First-principles data

PET-OMat-S (machine-learned potential) run on BC8 germanium finished: mean atomic volume = 21.8 A^3/atom; vs measured: Ge (Fd-3m): volume 22.64 Å³/atom (298 K, diffraction)
PET-MAD-S 1.6 (machine-learned potential) run on CaPb2Zr3O9 [P4mm], -1% biaxial strain in the (001) plane finished: mean atomic volume = 14.3 A^3/atom
PBEsol run on L12 scandium trialuminide finished: mean atomic volume = 16.8 A^3/atom
LAK run on InAlO3 [P63/mmc] finished: mean atomic volume = 11.1 A^3/atom
r2SCAN run on AlZr2NbO8 [I-4] finished: mean atomic volume = 10.7 A^3/atom
PET-OMat-S (machine-learned potential) run on C14 ScMn2 finished: mean atomic volume = 14.0 A^3/atom
r2SCAN run on FePt2Ni [P4/mmm] finished: mean atomic volume = 13.5 A^3/atom
SevenNet-0 (machine-learned potential) run on CrMoN2 [Pmm2], (001) in-plane biaxial strain of -0.5% finished: mean atomic volume = 9.4 A^3/atom